Calculated properties

Compound & Symmetry & System & Method & Remark & Result & experimental value \\
\hline
TaNi2TeSe & Pnma & - & r2SCAN+rVV10 & - & incompressibility 56 GPa & - \\
Au4Al3 & Im-3m & - & r2SCAN & - & magnetic moment per atom 0.00 Bohr magnetons per atom & - \\
Ti3NbC3N & Pm-3m & - & r2SCAN & - & magnetic moment per atom 0.00 Bohr magnetons per atom & - \\
LiTaN2 & R-3m & temperature: 300, carriers: holes, doping: 19 & strained cells' stresses (r2SCAN+rVV10) & - & longitudinal elastic stiffness given to AMSET 302 GPa & - \\
TlGeAs & P-3m1 & - & r2SCAN+rVV10, for the best-conducting or the mean polarisation & above a zero of ε1 at 1.71 eV that is too damped to count & lowest plasmon resonance energy (max-conductivity or avg. polarization) 14.33 eV & - \\
Ca2LaNdO4 & Imma & - & r2SCAN & - & 633 nm reflectivity contrast between light polarizations 14 points; a* minus b* in the CIE L*a*b* colour space -48 & - \\
Ba3HgAl2O5Te & P213 & - & r2SCAN & - & magnetic moment per atom 0.00 Bohr magnetons per atom & - \\
MoP2S2 & P3m1 & temperature: 300 & HSE06+D3 & - & lattice thermal cond. κ_latt ∥ c (T = 300 K, HSE06, Boltzmann eq.) 1.27 W m⁻¹ K⁻¹ & - \\
SrLu3AlSiO9 & P21/c & - & r2SCAN & - & ΔH_f -3.54 eV atom⁻¹ & - \\
CuTaO3 & R-3c & - & r2SCANh & - & calculated smallest direct gap 1.76 eV; density ρ 8.87 g/cm3 & band gap = 2.23 eV (powder, diffuse reflectance) \\
beryllium diphosphide & C2/c & carriers: electrons & full matrix elements in PBEsol, on HSE06's bands & - & electron mobility calculated with full electron–phonon matrix elements 480 cm²/(V s) & - \\
KAgTa2Si4O14 & P21 & - & HSE06 & - & calculated VBM–CBM gap 5.17 eV & - \\
CsNiO2 & P6/mmm & - & r2SCAN+U & - & V/N 19.8 Å3/atom & - \\
Mg4Zr13O30(2-21) surface & P-1 & - & r2SCAN & - & surface energy 0.97 J/m² & - \\
GdCuO2 & R-3m & - & r2SCAN+U & - & ΔH_f -2.58 eV atom⁻¹ & - \\
CdZnGe2P4 & I-4 & - & r2SCAN & - & density ρ 4.38 g/cm3; energy relative to competing phases 12 meV per atom; cohesion energy 3.20 eV atom⁻¹ & - \\
TiCoRuAl(111) surface & F-43m & nonmagnetic calculation & PBEsol & - & surface energy 3.22 J/m² & - \\
rhombohedral lead scandium niobate & R3 & - & r2SCAN with independent particles and HSE06's gap, at long wavelengths & - & independent-particle birefringence Δn in the long-wavelength limit 0.039; index of refraction n(λ → ∞) at the independent-particle level 2.37 & - \\
nickel monophosphide & Pbca & - & r2SCAN & - & magnetic moment per atom 0.00 Bohr magnetons per atom & - \\
CuBe2GaTe4 & I-42m & - & HSE06 & - & calculated smallest direct gap 2.30 eV & - \\
Li16BeCl18 & C222 & temperature: 300 & Boltzmann equation in r2SCAN & - & orientationally averaged κ_lat at 300 K from r2SCAN 4.9 W m⁻¹ K⁻¹; mean fractional phonon linewidth at T = 300 K from r²SCAN Boltzmann transport calculations 2.60 %; fraction of the phonon thermal conductivity carried by interband tunneling at 300 K (r2SCAN BTE) 12.00 % & - \\
orthorhombic indium monosulfide & - & - & r2SCAN+rVV10 & - & V/N 23.7 Å3/atom & volume = 23.29 Å³/atom (diffraction) \\
ScAsS3 & Pnma & temperature: 300 & HSE06 & - & lattice thermal conductivity (LTC) along the highest-LTC direction, HSE06-BTE, 300 K 10.54 W m⁻¹ K⁻¹; direction-averaged LTC in the isotopically pure limit at 300 K (phonon BTE at the HSE06 level) 5.06 W m⁻¹ K⁻¹; proportion of heat-carrying phonon scattering due to 4-phonon interactions at 300 K (Peierls-Boltzmann equation, HSE06 hybrid functional) 4.8 %; phonon MFP at 50% of cumulative κ_L at 300 K from the HSE06 Boltzmann transport equation 42.3 nm; a-axis lattice thermal conductivity at 300 K (BTE, HSE06) 2.76 W m⁻¹ K⁻¹; lattice thermal conductivity κ_b at 300 K from HSE06 BTE calculations 10.54 W m⁻¹ K⁻¹ & - \\
WRuSi & Pnma & - & r2SCAN & - & shear modulus G 106 GPa; modulus of elasticity 284 GPa & - \\